Simulation summary

Task: estimate the DFT (PBEsol) result for Ag2PdO2 (Immm).
Answer: volume 12.9 Å³/atom
Measurements on it find a volume of 13.56 Å³/atom (diffraction).

Task: estimate the r2SCAN meta-GGA result for LaV2O6 (C2/m) (on the lattice of ScV2O6).
Answer: magnetic moment per atom 0.11 μ_B/atom

Q: What does GFN1-xTB (tight binding) give for Ti4O5 (I4/m) (+2% biaxial strain in the (001) plane, other dimensions held)?
A: The density of states N(E) averaged over approximately EF ± 0.2 eV is 2.488 states/eV per atom, the energy difference ΔE with respect to the unstrained lattice is 8.885 meV atom⁻¹ and the average in-plane stress (tensile positive) is 5.002 GPa.

Q: What does DFT (PBEsol) give for ordered Hf0.5Zr0.5Ni4As2 (Cmmm)?
A: The volume is 12.9 Å³/atom.